Relaxed structures from a DFT study of Er on Al's site in MgAl2O4 (Fd-3m)

They can include metastable forms and reference structures, such as a clean host or a free molecule. Learned potentials proposed many of the starting structures, and made any amorphous part.

A periodic cell (Al23ErMg12O48, charge -2), relaxed in DD-RSH-CAM with forces of up to 0.30 eV/Å left:
84
Lattice="-8.0847 -4.0424 4.0424 -4.0424 4.0424 8.0847 -4.0424 8.0847 -4.0424" pbc="T T T"
Al -6.079 8.077 -1.995
O -5.938 6.198 -1.898
Al -3.944 6.175 -1.913
O -3.753 4.352 -1.82
O -9.888 3.986 -0.163
Al -7.998 4.038 -0.09
O -6.018 7.966 -0.086
Al -2.004 2.012 0.001
O -7.942 5.886 0.019
Al -6.061 6.056 -0.007
O -4.186 6.237 -0.031
O -3.917 1.903 0.116
O -6.107 4.149 0.069
Mg -11.19 4.898 0.934
Mg -7.092 1.02 1.008
Mg -7.121 9.076 1.064
O -7.921 4.089 1.791
O -8.359 7.784 1.839
O -3.941 0.115 1.907
O -2.144 1.902 1.914
Al -8.178 5.945 1.898
O -6.184 5.918 1.878
Al -4.04 2.021 2.021
O -10.09 2.053 2.034
Al -6.044 4.044 1.987
O -10.122 6.05 2.002
Al -10.008 0.111 2.116
O -5.936 2.137 2.128
O -4.138 3.926 2.132
O -8.136 -0.117 2.196
O -12.286 3.986 2.235
Mg -5.053 -1.017 3.047
Mg -9.012 3.195 3.111
Mg -5.12 7.079 3.09
O -8.403 5.795 3.72
O -10.285 7.784 3.765
O -8.191 -1.945 3.933
O -4.159 2.137 3.93
O -5.95 3.938 3.919
Al -10.225 5.945 3.945
O -9.928 -0.116 3.988
Al -8.078 0.001 4.046
Al -6.07 2.035 4.044
Al -4.046 4.043 4.044
O -6.227 0.123 4.103
Al -12.214 4.038 4.126
Er -8.059 8.048 4.064
O -7.963 1.95 4.161
O -10.332 4.089 4.203
O -12.104 5.886 4.182
O -7.792 10.331 4.332
Mg -11.116 1.02 5.032
Mg -7.1 5.126 5.023
Mg -11.06 9.076 5.002
O -8.021 0.123 5.897
O -6.191 1.903 5.932
O -3.914 4.146 5.949
O -10.246 5.918 5.94
Al -6.149 -0.107 5.975
O -12.054 4.15 6.017
Al -14.119 8.078 6.045
Al -8.08 2.035 6.054
Al -10.136 4.044 6.079
Al -12.131 6.057 6.063
O -12.209 7.966 6.106
O -9.996 2.136 6.188
O -8.205 3.938 6.174
O -14.021 6.198 6.185
O -5.91 6.178 6.214
Mg -9.034 7.079 7.004
Mg -9.077 -1.018 7.071
Mg -5.026 2.991 7.098
O -12.155 6.237 7.937
O -8.193 2.137 7.965
O -9.992 3.926 7.985
Al -10.103 2.021 8.083
Al -8.08 4.043 8.078
O -10.217 0.115 8.182
O -12.008 1.903 8.207
O -6.175 4.146 8.209
Al -14.037 6.175 8.18
O -13.944 4.353 8.371
O -10.21 1.902 9.98
Al -12.122 2.012 10.12

A periodic cell (Al23ErMg12O48, charge -2), relaxed in DD-RSH-CAM:
84
Lattice="-8.0847 -4.0424 4.0424 -4.0424 4.0424 8.0847 -4.0424 8.0847 -4.0424" pbc="T T T"
O -5.938 6.177 -1.939
Al -3.948 6.172 -1.945
O -3.732 4.385 -1.788
O -9.932 3.975 -0.161
Al -8.01 4.023 -0.102
O -4.199 6.235 -0.058
O -6.022 7.954 -0.128
Al -1.993 2.029 0.012
O -6.113 4.125 0.015
O -7.958 5.89 0.005
Al -6.059 6.028 -0.044
O -3.909 1.907 0.131
Mg -7.102 1.037 0.993
Mg -11.167 4.951 0.956
Mg -7.103 9.076 1.012
O -7.916 4.073 1.753
O -6.181 5.894 1.814
O -3.938 0.112 1.903
O -2.138 1.907 1.915
Al -8.154 5.946 1.888
O -8.287 7.827 1.907
Al -2.037 -0.01 2.023
Al -4.038 2.024 2.015
O -10.105 2.104 2.018
Al -6.044 4.033 1.961
O -10.123 6.125 2.001
Al -9.978 0.142 2.145
O -5.93 2.133 2.121
O -4.14 3.93 2.125
O -8.11 -0.087 2.219
O -12.285 3.975 2.192
Mg -5.063 -1.005 3.036
Mg -8.996 3.242 3.127
Mg -5.169 7.025 3.126
O -8.464 5.662 3.66
O -10.216 7.827 3.837
O -4.151 2.144 3.926
O -5.944 3.927 3.919
O -8.168 -1.917 3.956
O -9.905 -0.087 4.013
Al -4.053 4.058 4.039
Al -10.236 5.946 3.969
Al -8.049 0.013 4.075
O -6.19 0.142 4.135
Al -6.057 2.046 4.05
Al -12.226 4.023 4.114
Er -7.975 7.871 4.148
O -7.943 1.962 4.181
O -10.371 4.073 4.208
O -12.118 5.89 4.165
O -7.855 10.215 4.268
Mg -11.131 1.037 5.022
Mg -7.098 5.18 5.025
Mg -11.111 9.076 5.021
O -7.989 0.142 5.933
O -10.309 5.894 5.943
Al -6.104 -0.072 6.019
O -6.15 1.893 5.974
O -12.108 4.125 6.011
O -3.915 4.153 5.951
Al -8.073 2.046 6.066
Al -10.163 4.033 6.079
Al -12.168 6.028 6.065
O -12.251 7.953 6.102
O -10.002 2.134 6.194
O -8.205 3.927 6.18
O -14.063 6.177 6.186
O -5.864 6.193 6.26
Mg -8.998 7.025 6.954
Mg -9.088 -1.005 7.061
Mg -5.028 3.037 7.095
O -12.182 6.235 7.924
O -8.198 2.145 7.972
O -9.998 3.93 7.983
Al -10.109 2.024 8.085
Al -8.084 4.058 8.071
O -10.221 0.112 8.185
O -11.992 1.907 8.215
O -6.173 4.153 8.208
Al -14.069 6.172 8.175
O -13.911 4.385 8.392
O -10.209 1.907 9.985
Al -10.1 -0.01 10.087
Al -12.112 2.029 10.131

A periodic cell (Al23ErMg12O48, charge +1, net moment 1 μB), relaxed in HSE06:
84
Lattice="-8.0847 -4.0424 4.0424 -4.0424 4.0424 8.0847 -4.0424 8.0847 -4.0424" pbc="T T T"
Al -3.994 6.14 -1.939
O -5.915 6.161 -1.926
O -9.945 3.998 -0.127
O -4.162 6.202 -0.054
O -5.969 7.962 -0.113
Al -2.024 2.012 0.013
Al -8.044 4.055 -0.04
O -7.957 5.921 0.048
Al -6.061 6.063 -0.006
O -3.924 1.903 0.119
O -6.155 4.156 0.105
Mg -7.059 1.012 1.013
Mg -11.165 5.019 0.973
Mg -7.067 9.115 0.959
O -3.927 0.101 1.912
O -2.132 1.906 1.916
O -7.965 4.113 1.851
Al -8.136 5.983 1.934
O -6.208 5.956 1.917
O -8.266 7.892 1.889
Al -2.023 0 2.023
O -10.163 1.958 1.956
Al -4.041 2.018 2.02
Al -6.06 4.032 2.017
O -8.191 -0.102 2.129
O -5.947 2.132 2.124
O -4.154 3.94 2.129
O -10.046 6.127 2.087
Al -10.062 0.057 2.169
O -12.243 3.963 2.177
Mg -5.052 -1.011 3.026
Mg -4.97 7 2.965
Mg -9.048 3.082 3.073
O -8.264 5.928 3.85
O -8.208 -1.916 3.907
O -4.157 2.136 3.92
O -5.949 3.924 3.93
O -10.198 7.902 3.867
O -9.954 -0.107 3.996
Al -6.06 2.022 4.033
Al -4.039 4.035 4.034
Al -10.17 5.96 3.993
Er -8.093 8.074 4.029
Al -8.083 0.001 4.057
O -6.214 0.105 4.1
Al -12.16 4.039 4.071
O -7.964 1.919 4.17
O -10.263 4.108 4.168
O -12.055 5.93 4.162
O -5.891 8.272 4.234
O -7.882 10.225 4.226
Mg -11.113 1.012 5.064
Mg -7.06 5.004 5.07
Mg -11.16 9.123 5.079
O -7.988 0.102 5.939
O -3.936 4.159 5.944
O -10.199 5.958 5.924
Al -6.118 -0.055 5.965
O -6.153 1.873 5.96
O -12.017 4.174 5.971
Al -8.082 2.018 6.072
Al -10.099 4.039 6.072
Al -12.129 6.059 6.057
O -9.999 2.131 6.186
O -8.191 3.92 6.185
O -14.061 6.165 6.213
O -5.975 6.215 6.164
O -12.237 7.947 6.155
O -7.884 8.269 6.179
Mg -9.1 -1.013 7.069
Mg -5.063 3.066 7.058
Mg -9.096 7.051 7.113
O -8.196 2.133 7.974
O -9.995 3.936 7.976
O -12.216 6.177 7.963
Al -10.1 2.019 8.086
Al -8.087 4.04 8.093
Al -14.095 6.217 8.138
O -10.214 0.101 8.194
O -12.011 1.901 8.199
O -6.173 4.155 8.194
O -10.214 1.914 9.985
Al -10.109 0.009 10.089
Al -12.129 2.016 10.096
